## TiVO4 (C2221)
SevenNet-0 (machine-learned potential) results
V/N: 12 Å^3/atom

## rhombohedral YGaSe2 (R3m)
r2SCAN results
V/N: 26 Å^3/atom

## monoclinic BaCuSbTe3 (P21/m)
PBEsol results
V/N: 31 Å^3/atom

## orthorhombic TiNb2Co8Al (Fmm2)
SevenNet-0 (machine-learned potential) results
V/N: 12 Å^3/atom

## Hg2Zn3S5 (Cm)
PBEsol results
V/N: 22 Å^3/atom

## Ni2MnIn (Fm-3m)
PBEsol results
V/N: 13 Å^3/atom
experimental value: volume = 14.01 Å³/atom (diffraction)

## cubic MgRhSb (F-43m)
PBEsol results
V/N: 20 Å^3/atom

## rhombohedral Hf2GaN (R-3m)
PBEsol results
V/N: 15 Å^3/atom

## monoclinic VWRu2Ni4Si10 (C2)
r2SCAN results
V/N: 14 Å^3/atom

## rhombohedral Tl2MnSnCl6 (R-3)
HSE06 results
remark: not the ground state
V/N: 29 Å^3/atom

## orthorhombic ZnGeSbAs (I212121)
HSE06 results
V/N: 26 Å^3/atom

## rhombohedral Hf3Cu2Al7 (R-3m)
PBEsol results
V/N: 16 Å^3/atom